DFT-r2SCAN run on CoMnO(PO₄) (C2/c) finished: max. atomic moment = 3.25 μ_B, magnetization = 0.00 T, min(E_non-FM) − EFM = -18 meV per magnetic atom
DFT-r2SCAN run on Mn₃Cu₃GeAs₂ (P4/nmm) finished: ΔHf = -0.21 eV/atom
HSE06 with spin-orbit coupling run on NaInSe2 (R-3m) finished: theoretical band gap = 1.81 eV
DFT-r2SCAN run on nickel iridium silicide NiIr₅Si₂ (Fmm2) finished: ΔHf = -0.37 eV/atom
r2SCAN+rVV10 run on K₂Zr(PO₄)₂ (P-3) finished: crystal density = 2.91 g/cm³, signed distance to the hull of all other phases (positive above) = -19 meV atom⁻¹, cohesive energy = 5.75 eV/atom
DFT-r2SCAN run on CaMg2In2N4 (P-3m1) finished: ΔHf = -0.60 eV/atom
r2SCAN+rVV10 run on BiAl₂SbO₆ (P6₃) finished: crystal density = 5.70 g/cm³, signed distance to the hull of all other phases (positive above) = 39 meV atom⁻¹, cohesive energy = 5.36 eV/atom
DFT-r2SCAN run on AlThSbO6 (P312) finished: average volume per atom = 12.6 A^3/atom
r2SCAN+rVV10 run on tetragonal silver(I) iodide finished: magnetization M = 0.00 Bohr magnetons per atom
DFT-r2SCAN run on potassium manganese arsenide KMnAs (P4/nmm) finished: average volume per atom = 24.8 A^3/atom
DFT-PBE run on α-lithium nitride finished: ΔHf = -0.38 eV/atom [experiment: formation enthalpy = -165 kJ/mol (298 K, Kubaschewski thermochemical tables)]
DFT-r2SCAN run on ThB₆ (thorium hexaboride) (Pm-3m), spin-paired calculation finished: crystal density = 7.11 g/cm³, cohesive energy = 6.68 eV/atom, N(EF) = 0.20 per eV per atom [experiment: ThB6 (cubic, Pm-3m): density = 7.11 g/cm³, cohesive energy = 6.26 eV per atom (atomization energy from thermochemical data at 298 K)]
band alignment (HSE06, as a correction to r2SCAN) run on HgAs₂O₆ (10-12) (P-31m), against: water finished: energy difference EC − E(H⁺/H₂) at pH 7 (HSE06, vacuum scale) = -1.73 eV, HSE06 driving force for water oxidation at pH 7 = 3.22 eV, limiting margin by which the HSE06 band edges straddle the water redox potentials at pH 7 = -1.73 eV
DFT-r2SCAN run on scandium hafnium silicide Sc₃Hf₂Si₃ (P6₃/mcm) finished: average volume per atom = 19.2 A^3/atom
DFT-r2SCAN run on calcium nickel antimonide Ca₁₂Ni₂Sb₃ (I4/mmm) finished: ΔHf = -0.51 eV/atom
r2SCAN, from the elastic constants run on cubic magnesium hexafluorozirconate finished: vL (polycrystal) = 6.69 km/s, shear-wave speed in the polycrystal = 3.63 km/s, ΘD (elastic) = 452 K